DFT results

According to GFN1-xTB (tight binding), ordered Hf₀.₂₅Ti₀.₇₅O₂ (P-4m2) (-1% biaxial strain in the (100) plane) has a V/N of 11 Å³/atom.
At the BLYP level, As₂Nb (C2/m) (started as C2) shows a V/N of 20 Å³/atom. Experimentally, it has a volume of 18.01 Å³/atom (295 K, diffraction).
At the PW91 level, RuPd (P4/mmm) shows a V/N of 14 Å³/atom.
At the AM05 level, AlNi (R-3m) (started as CuPt type) shows a V/N of 12 Å³/atom. In experiments on AlNi (Pm-3m), the volume is 11.96 Å³/atom (diffraction).
According to PBE, CaHfO2S (P4/mmm) (at 9 GPa) has a V/N of 16 Å³/atom.
At the PBEsol level, RbSnI3 (Pm-3m) shows a V/N of 46 Å³/atom. In the lab, RbSnI3 (Pnma) shows a volume of 41.84 Å³/atom (diffraction).
According to PBEsol, MgCdZnO3 (Cmc21) has a V/N of 13 Å³/atom.
At the CHGNet 0.3.0 (machine-learned potential) level, ErNi₂Si₂ (I4/mmm) shows a V/N of 15 Å³/atom. In the lab, it shows a volume of 14.84 Å³/atom (295 K, diffraction).
According to PET-MAD-S 1.6 (machine-learned potential), ordered Cd₀.₅Zn₀.₅Te (P3m1) (-1% biaxial strain in the (0001) plane) has a V/N of 31 Å³/atom.
At the MACE-MPA-0 (machine-learned potential) level, B₄Fe₃Ti (Pm) shows a V/N of 8 Å³/atom.
At the LDA level, PtTe (R-3m) shows a V/N of 22 Å³/atom. When it is measured, the volume is 22.65 Å³/atom (diffraction).
At the LDA level, Si₄Ta₃Zr (Pmm2) (at 4 GPa) shows a V/N of 16 Å³/atom.
At the PBEsol level, PbHgSSe (P4/mmm) shows a V/N of 24 Å³/atom.
At the SevenNet-l3i5 (machine-learned potential) level, LiO₃Os (R-3c) shows a V/N of 10 Å³/atom.
At the r2SCAN level, Hg7ZnSe3Te5 (R3m) (+2.25% biaxial strain in the (0001) plane) shows a V/N of 33 Å³/atom.
At the PBEsol level, cubic BaO₃Zr (Pm-3m) (-2.4% uniaxial strain along [110]) shows a V/N of 15 Å³/atom. As measured, unstrained BaO3Zr (Pm-3m) has a volume of 14.73 Å³/atom (diffraction).
At the PBEsol level, ordered Sn₀.₅Ge₀.₅Te (Cm) shows a V/N of 29 Å³/atom.
At the MEAM (force field) level, ε-Fe shows a V/N of 12 Å³/atom. When Fe (Im-3m) is measured, the volume is 11.77 Å³/atom (300 K, diffraction).
According to PBE, NaCrO2 (C2/m) has a V/N of 10 Å³/atom.
According to PBE, GaLiO₂ (P6₃/mmc) has a V/N of 11 Å³/atom. In experiments on GaLiO2 (Pna21), the volume is 10.75 Å³/atom (diffraction).
At the PBE level, CRuS (Pmn2₁) (-2.4% biaxial strain in the (100) plane) shows a V/N of 12 Å³/atom.
At the PBEsol level, AlBr₈Mg₂Tl (Cmmm) shows a V/N of 29 Å³/atom.
According to PBE+D3(BJ), TaW2MoSe8 (Pmm2) (-2% biaxial strain in the (010) plane) has a V/N of 19 Å³/atom.
According to vdW-DF-cx, O₆Si₂Sn (C2) (-2.4% biaxial strain in the (001) plane) has a V/N of 13 Å³/atom.
At the PET-OMat-S (machine-learned potential) level, TaNbN2 (P3m1) shows a V/N of 13 Å³/atom.
According to r2SCAN, Ba₂O₉SrTi₃ (Cm) has a V/N of 13 Å³/atom.
At the PET-OMAD-S+D3(BJ) (machine-learned potential) level, PtS₄Zr (C2/m) (+1.6% uniaxial strain along [001]) shows a V/N of 19 Å³/atom.
According to SevenNet-l3i5 (machine-learned potential), Al₂LaLuO₆ (I-42m) has a V/N of 11 Å³/atom.
According to PBE, ordered IrPdGe₀.₅Si₁.₅ (Pm) has a V/N of 15 Å³/atom.
At the r2SCAN+SOC level, CdTe (-0.5% uniaxial strain along [111]) shows a V/N of 35 Å³/atom. In experiments on unstrained CdTe (F-43m), the volume is 34.01 Å³/atom (diffraction).
According to PBEsol, CGe₃PbSi₃ (Pmm2) has a V/N of 19 Å³/atom.
At the PBEsol level, BiSe₂Tl (R-3m) shows a V/N of 29 Å³/atom.